cubic Al4P3N (P-43m) | GFN1-xTB (tight binding) | incompressibility 74 GPa
monoclinic Zn2HgCd3S6 (Cm), +2.4% strain along [100], no Poisson relaxation | PBE | theoretical lowest direct bandgap 0.784 eV
hexagonal NbFeSe4 (P-6m2), uniaxial strain ε = -0.75% along [11-20] | LDA | density of states within about 0.2 eV of the Fermi energy 0.718 states/eV per atom | spin polarization near the Fermi level -16.21 % | max. atomic spin moment ms 1.478 μB
CsCl-type rubidium chloride, +1% biaxial strain parallel to (111) | GW (G0W0 from PBE) | theoretical lowest direct bandgap 7.577 eV [observed: unstrained RbCl (rocksalt, Fm-3m): band gap 8.2 eV (80 K, direct, Γ15(3/2)-Γ1 interband threshold, optical absorption)]
TiWSi4 (F222) | PBE (remark: doubtful: it includes the strain energy of another functional's geometry) | formation energy per atom -0.41 eV/atom
trigonal TiSi2C3 (P3m1) | HSEsol | theoretical lowest direct bandgap 1.803 eV
rhombohedral LaInO3 (lanthanum indate) (R-3c), uniaxial strain ε = -1% along [0001] | PBE | volume per atom 14.6 Å^3/atom [observed: unstrained LaInO3 (Pnma): volume 13.97 Å³/atom (295 K, diffraction)]
Cs2Te (P63/mmc) | PET-MAD-S 1.6 (machine-learned potential) | formation energy per atom -1.24 eV/atom [observed: Cs2Te (Pnma): formation enthalpy -361.42 kJ/mol (solution calorimetry)]
monoclinic Mo3WO12 (Pm) | rVV10 (remark: without LO-TO splitting) | ω_max(Γ) 1008 cm-1
Sr2CaMoO6 (Fm-3m), at 4.5 GPa | GW (G0W0 from PBE) | theoretical bandgap 3.52 eV [observed: Sr2CaMoO6 (P21/c) at ambient pressure: band gap 2.7 eV (powder, diffuse reflectance)]
CuIn3 (P63/mmc) | PBE (remark: doubtful: it includes the strain energy of another functional's geometry) | formation energy per atom 0.16 eV/atom
LiFeS2 (P-3m1) | WC | max. atomic spin moment ms 0.888 μB